At the the study of adsorption in HSE06+D4 (starting from r2SCAN's structures) level, Zr₁₀Ga₃Sb₃(0001) (space group P6̄2m, No. 189) (remark: on one of two sides that nearly tie) shows a H* adsorption energy ΔE_ads (hybrid DFT, HSE06+D4) of -1.82 eV.
According to HSE06 hybrid DFT, wolframite-type MgMoO₄ has a calculated min. direct gap of 4.10 eV, a density of 4.70 g/cm³ and an energy relative to competing phases of 40 meV atom⁻¹. When MgMoO4 (C2/m) is measured, the optical gap is 4.97 eV (the energy at which the edge's Urbach tails converge, from 100 to 500 K, by optical absorption, on a single crystal).
At the r2SCAN meta-GGA level, TbCoGe (space group Pnma) shows a cell volume per atom of 18 Å³ per atom.
At the r2SCAN, against HSE06's band edges level, the Vac_Cu defect in sulvanite (Cu₃VS₄) shows a defect acceptor level above the valence band edge of 0.09 eV and a trap depth of the deepest defect level, relative to the nearest band edge of 0.09 eV.
According to r2SCAN meta-GGA, Hf₈Zr₇TaO₃₂ (space group P1, No. 1) has a density of 8.52 g/cm³, an energy relative to competing phases of 36 meV atom⁻¹ and an atomisation energy per atom of 7.63 eV/atom.
According to r2SCAN meta-GGA, the (001) surface of Co5Pt2 (space group C2/m) has a γ_surf of 2.0 J m-2.
According to r2SCAN meta-GGA, a dilute Ge solute in Cr (space group Pm-3n) has a Ge_Cr defect relaxation volume ΔV_rel of 1.5 Å3.
According to r2SCAN meta-GGA, YTa(AsO₄)₂(SO₄) (space group Cc, No. 9) has a compression modulus of 52 GPa.
According to r2SCAN+rVV10, interstitial C in Sn5Te7 (space group C2/m) (remark: with the framework broken) has a binding energy of a single interstitial C atom of -2.73 eV.
At the optB86b-vdW level, Zr₂GeAsTe₂ (space group P4̄m2, No. 115) shows a net magnetization of 0.0 Bohr magnetons per atom.
According to HSE06 hybrid DFT, alpha-Ge has a calculated band-gap energy of 0.8 eV.
According to r2SCAN meta-GGA, MnPt₄(1 2 1) (space group I4/m, No. 87) has a work function of 5.3 eV.